Simulation summary

When a freestanding sheet of VS₂ (strained +3% along both in-plane axes) is calculated with PBE+U, the magnetic moment per atom is 0.33 μ_B/atom.
When a freestanding sheet of WMo₃O₁₂ (uniaxially strained in-plane by +2%, normal to a shortest lattice vector) is calculated with r2SCAN, the lattice parameter along the a axis is 3.748 Å, the unit cell dimension b is 7.597 Å, the average nearest-neighbor distance ⟨dNN⟩ is 1.800 Å, the vertical distance between the top and bottom atoms is 6.306 Å, the minimum first-shell coordination distance d_min of O is 1.662 Å and the d_max from O to its first coordination shell is 1.965 Å.
We ran r²SCAN+rVV10 on SnMoS₄ in P6̄m2, no. 187 and found that its atomic volume is 20.2 A^3/atom.
When Mg3Hg3Se2Te4 in P3m1 (on the lattice of Cd3Hg3Se2Te4) is calculated with PBEsol, the elastic tensor component C44 is 10.57 GPa, the Voigt-Reuss-Hill Poisson ratio ν_VRH is 0.343, the longitudinal wave speed cL in a polycrystal is 3.074 km s⁻¹, the transverse sound velocity vt of the polycrystalline aggregate is 1.505 km s⁻¹ and the θD from elastic constants is 158.0 K.
When NbVSi2 in Pmmm is calculated with r2SCAN, the atomic volume is 14.3 A^3/atom.
In experiments on ZnSe0.5Te0.5 (alloy, F-43m), the band gap is 2.3 eV. When Zn₂SeTe in P3m1, no. 156 is calculated with GW (G0W0 from PBE), the calculated band gap is 1.21 eV.
We ran LDA on SnGe₃Se₄ in Pm, no. 6 (+1.5% [010] uniaxial strain, lateral dimensions fixed) and found that its strain energy is 1.358 meV atom⁻¹ and its longitudinal stress in uniaxial tension (+) or compression (−) is 1.394 GPa.
As measured, LaTaO4 (P21/c) has a highest zone-centre phonon of 832 cm⁻¹ (polycrystal, 97.5% dense, infrared reflectivity fit). We ran r2SCAN on LaTaO₄ in P2/c, no. 13 (remark: without LO-TO splitting) and found that its top zone-centre optical mode is 793 cm⁻¹.
We ran PBEsol on Ag₄CuNiSn₂ in Pm, no. 6 (-3.6% isotropic strain within the (010) plane) and found that its calculated band gap is 0.00 eV.
We ran MACE-MPA-0 (machine-learned potential) on MnSbO₃ in R3m, no. 160 and found that its atomic volume is 13.3 A^3/atom.
When Cs₃TaO₈ in I4̄2m, no. 121 (-1.5% isotropic strain within the (110) plane) is calculated with LDA, the CBM effective mass is 1.17 mₑ.
Experiment gives unstrained CdSe (zincblende, F-43m) a zone-centre TO phonon of 169 cm⁻¹ (300 K). We ran PBEsol on zinc-blende CdSe in F-43m (-1.5% biaxial strain in the (111) plane) (remark: without LO-TO splitting) and found that its top zone-centre optical mode is 173 cm⁻¹.
We ran r2SCAN on SnTeO₄ in Cmmm, no. 65 and found that its CBM effective mass is 0.43 mₑ.
When InGa₃N₃As in P3m1, no. 156 (uniaxial strain ε = -1.2% along [0001]) is calculated with GFN1-xTB (tight binding), the strain energy is 0.805 meV atom⁻¹ and the longitudinal stress in uniaxial tension (+) or compression (−) is -1.443 GPa.
In the lab, Ga2S3 (Cc) shows a volume of 21.34 Å³/atom (294 K, diffraction). We ran PET-OMAD-S+D3(BJ) (machine-learned potential) on monoclinic Ga₂S₃ and found that its atomic volume is 20.2 A^3/atom.
We ran LDA on Zr2Ta in P3m1 and found that its E_f is 0.13 eV atom⁻¹.
We ran optB88-vdW on TiCo₂Ni in P4/mmm, no. 123 (at the lattice parameters of FeCo₂Ni) and found that its mean density of states in a window of roughly ±0.2 eV centred on EF is 1.037 states/eV per atom, its Fermi velocity averaged over the Fermi surface is 2.371 10⁵ m/s, its spin polarization ratio near the Fermi energy is -27.49 % and its maximum site-projected spin moment is 0.695 μ_B.
When TaWAl₄ in Cmmm, no. 65 is calculated with PET-OMAD-S (machine-learned potential) (remark: without LO-TO splitting), the top zone-centre optical mode is 352 cm⁻¹.
We ran AM05 on Sc₃Ga₂AlN₆ in Cm, no. 8 (+1.6% isotropic strain within the (100) plane) and found that its hole effective mass (harmonic mean over directions) is 0.812 mₑ.
Measurements on MgAg (Pm-3m) find a melting point of 820 °C. When B2 MgAg in Pm-3m is calculated with PBEsol, the mean density of states in a window of roughly ±0.2 eV centred on EF is 0.280 states/eV per atom, the Fermi velocity averaged over the Fermi surface is 12.72 10⁵ m/s and the melting temperature Tm is 1100 K.
We ran LDA on CoCu in P6̄m2, no. 187 and found that its mean density of states in a window of roughly ±0.2 eV centred on EF is 1.183 states/eV per atom, its Fermi velocity averaged over the Fermi surface is 2.758 10⁵ m/s, its spin polarization ratio near the Fermi energy is -64.41 % and its maximum site-projected spin moment is 1.396 μ_B.
When TiTaO₄ in P4̄m2, no. 115 is calculated with CHGNet 0.3.0 (machine-learned potential), the atomic volume is 10.7 A^3/atom.
When a freestanding sheet of VOBr is calculated with optB86b-vdW+U, the magnetic moment per atom is 0.67 μ_B/atom.
We ran r2SCAN on Cu₂HgCl₄ in I4̄2m, no. 121 (remark: doubtful: the gap is so narrow that the bands may be inverted) and found that its hole effective mass (harmonic mean over directions) is 0.699 mₑ.
When rhombohedral Al4C3 in R-3m (+1.6% biaxial strain in the (0001) plane) is calculated with GLLB-SC (remark: doubtful), the CBM effective mass is 0.38 mₑ.
When GaYN₂ in R3m, no. 160 is calculated with MS2, the CBM effective mass is 0.14 mₑ.
When Na₂LiTlF₆ in Fm3̄m, no. 225 is calculated with PBEsol, the atomic volume is 13.8 A^3/atom.
We ran SevenNet-l3i5 (machine-learned potential) on RbNiCl3 in P63/mmc (-2.25% biaxial strain in the (0001) plane, other dimensions held) and found that its strain energy is 3.994 meV atom⁻¹ and its average in-plane normal stress (+ tensile, − compressive) is -1.179 GPa.
When hexagonal close-packed Zr is calculated with LDA, the mean density of states in a window of roughly ±0.2 eV centred on EF is 1.038 states/eV per atom and the Fermi velocity averaged over the Fermi surface is 3.471 10⁵ m/s.
When Zr₄Co₇Ge₆ in Im3̄m, no. 229 is calculated with PW91, the calculated band gap is 0.00 eV.
When RhCo in Pm, no. 6 is calculated with PBEsol, the d_min(Rh–any atom) is 2.508 Å.
When ZrIr in Pm-3m is calculated with r2SCAN (remark: doubtful: the cell is unstable against strain in DFT), the elastic tensor component C11 is 168.1 GPa, the elastic tensor component C12 is 217.9 GPa and the elastic tensor component C44 is 55.84 GPa.